| Crystal | Symmetry | System | Method | Remark | Result | experiment |
|---|---|---|---|---|---|---|
| Ag1 As1 F6 Rb2 | Fm$\bar{3}$m, No. 225 | - | r2SCAN+D3(BJ)-ATM | - | lowest optical-branch frequency at the BZ center (negative for an imaginary mode) -48.50 cm^-1; average ε$_∞$ 2.859; polarization-averaged long-wavelength refractive index 1.691; signed birefringence (n$_ε$ − n$_ω$) 0.000 | - |
| Be1 Li2 Si1 | F$\bar{4}$3m, No. 216 | - | WC | - | hole effective mass (harmonic mean over directions) 0.111 m0 | - |
| Sr2Cu | I4/mcm | on the lattice of Sr2Au | SCAN | - | density of states N(E) averaged over approximately E$_F$ ± 0.2 eV 0.790 states/eV per atom | - |
| Pt1 S4 Se2 Sn2 | C2/m, No. 12 | - | r2SCAN+D3(BJ) | - | ΔH$_f$ -0.6 eV/atom | - |
| BeMg3SeTe3 | P3m1 | - | DFT-PBEsol | - | ΔH$_f$ -0.7 eV/atom | - |
| ordered In$_{0.5}$Ga$_{0.5}$As | P3m1, No. 156 | - | hybrid DFT (HSE06) | doubtful: it includes the strain energy of another functional's geometry | ΔH$_f$ -0.4 eV/atom | - |
| Ni1 Si1 Sr1 | P4/nmm, No. 129 | (001) biaxial strain, ε = -0.5% | hybrid DFT (HSE06) | without LO-TO splitting | ω$_{max}$(Γ) 356 cm^-1 | - |
| S2 Se1 Te1 Ti2 | P3m1, No. 156 | constrained to the Zr$_2$S$_2$SeTe lattice | r2SCAN+rVV10 | without LO-TO splitting | ω$_{max}$(Γ) 295 cm^-1 | - |
| CaAuInGa | C2/m | - | DFT (r2SCAN) | - | lowest optical-branch frequency at the BZ center (negative for an imaginary mode) 63.75 cm^-1 | - |
| WZn | P21/m | - | DFT-PBEsol | doubtful | mean Fermi velocity ⟨v$_F$⟩ 4.968 10⁵ m/s | - |
| Hf2 Ni1 Rh1 | P4/mmm, No. 123 | - | DFT-PBEsol | - | density of states N(E) averaged over approximately E$_F$ ± 0.2 eV 0.961 states/eV per atom | - |
| Rb3Tl2InO6 | C2/m | - | r2SCAN+D3(BJ)-ATM | - | conduction-band effective mass 0.31 m0 | - |
| Y2Fe2CSi2 | C2/m | at 1.5 GPa | hybrid DFT (HSE06) | without LO-TO splitting | ω$_{max}$(Γ) 855 cm^-1 | - |
| Cd1 Ga1 Na1 O4 Zn1 | I$\bar{4}$, No. 82 | - | WC | doubtful: it relaxed to a cell whose proportions differ from the given one's by over 8% | average volume per atom 13 Å³ per atom | - |
| SnC2N4 | Pn-3m | - | hybrid DFT (HSE06) | - | calculated E$_g$ (direct) 5.128 eV | - |
| Cu1 Ta1 Ti1 W1 | F$\bar{4}$3m, No. 216 | - | SCAN+rVV10 | - | average volume per atom 15 Å³ per atom | - |
| Al2 O4 Sr1 | P2$_1$/m, No. 11 | - | DFT (r2SCAN) | - | lowest optical-branch frequency at the BZ center (negative for an imaginary mode) 124.3 cm^-1; average ε$_∞$ 3.115; polarization-averaged long-wavelength refractive index 1.765 | Al2 O4 Sr1 (P21): refractive index = 1.649 (at 589 nm, least principal value) |
| VPt3 | Pm-3m | +3% uniaxial strain along [001], other dimensions held | MEAM (force field) | without LO-TO splitting | ω$_{max}$(Γ) 257 cm^-1 | - |
| Li1 Na1 O4 Se1 | I$\bar{4}$, No. 82 | - | DFT (LDA) | doubtful: it relaxed to a cell whose proportions differ from the given one's by over 8% | compression modulus 36 GPa | - |
| C4 Ge1 Si3 Sn2 | P3m1, No. 156 | under uniaxial strain of +0.5% in the [11$\bar{2}$0] direction | DFT-PBEsol | - | lowest optical-branch frequency at the BZ center (negative for an imaginary mode) 67.96 cm^-1 | - |
| Fe2CoSn3 | Cmmm | - | hybrid DFT (HSE06) | - | density of states N(E) averaged over approximately E$_F$ ± 0.2 eV 0.328 states/eV per atom; spin polarization around the Fermi energy 4.12 %; largest atomic spin magnetic moment 3.076 μ_B | - |
| Al4 As1 Bi3 | R3m, No. 160 | - | SevenNet-l3i5 (machine-learned potential) | - | ΔH$_f$ 0.0 eV/atom | - |
| monoclinic GaTe | C2/m, No. 12 | - | rVV10 | - | average volume per atom 31 Å³ per atom | volume = 29.94 Å³/atom (diffraction) |
| B2 Lu2 O4 S1 Se1 | Cm, No. 8 | - | DFT-PBEsol | - | lowest optical-branch frequency at the BZ center (negative for an imaginary mode) 72.59 cm^-1; average ε$_∞$ 4.251; polarization-averaged long-wavelength refractive index 2.062 | - |